Calculated properties

3R-AlCuO2, -2% axial strain in the [0001] direction; PET-OMat-S (machine-learned potential); cell volume per atom: 10.1 A^3/atom [measured: unstrained AlCuO2 (R-3m): volume = 10.04 Å³/atom (diffraction)]
hexagonal Mo3Se8W (P-6m2, No. 187), -1.5% axial strain in the [11-20] direction; PET-OMAD-S+D3(BJ) (machine-learned potential) (remark: without LO-TO splitting); top zone-centre optical mode: 360 1/cm
L12 AgPt3 (Pm-3m, No. 221), -1% axial strain in the [110] direction; WC+SOC; average Fermi velocity: 3.626 10⁵ m/s
trigonal Cd2Te3Zn (P3m1, No. 156); CHGNet 0.3.0 (machine-learned potential); lowest optical-branch frequency at the BZ center (negative for an imaginary mode): 10.86 1/cm
tetragonal Cu2NiO2Se2Sr2 (I4/mmm, No. 139); r2SCAN; lowest optical-branch frequency at the BZ center (negative for an imaginary mode): 66.39 1/cm
tetragonal FeNb5 (P4/mmm, No. 123); PBEsol+DMFT; largest long-lived d-shell local moment in the paramagnetic state: 0.638 μB; largest instantaneous d-electron local moment: 1.936 μB; quasiparticle mass enhancement factor m*/mb: 1.335
tetragonal BaCoMnP2 (I-4m2, No. 119); r2SCAN (remark: doubtful: the cells may be in different spin or electronic states, so their differences needn't come from the stated change); average DOS within approximately ±0.4 eV of the Fermi level: 0.587 states/eV per atom
orthorhombic As4Mg3Mo (Pmn21, No. 31); PET-OMAD-S (machine-learned potential) (remark: without LO-TO splitting); top zone-centre optical mode: 315 1/cm
orthorhombic As4GeSc2Si3Zr2 (Fmm2, No. 42); LDA (remark: doubtful: it includes the strain energy of another functional's geometry); ScZrGe2As2–ScZrSi2As2 mixing energy (P4mm endmembers as reference): 3.003 meV atom⁻¹
trigonal F6GaSnTl (P3, No. 143); TASK (remark: doubtful); reciprocal of the direction-averaged inverse hole effective mass: 3.732 m0
tetragonal Ba3CoN2O (P4/mmm, No. 123); r2SCAN; lowest optical-branch frequency at the BZ center (negative for an imaginary mode): 48.45 1/cm
hexagonal Se2V (P63mc, No. 186); PBEsol (remark: doubtful: it includes the strain energy of another functional's geometry); ΔEf: -0.67 eV atom⁻¹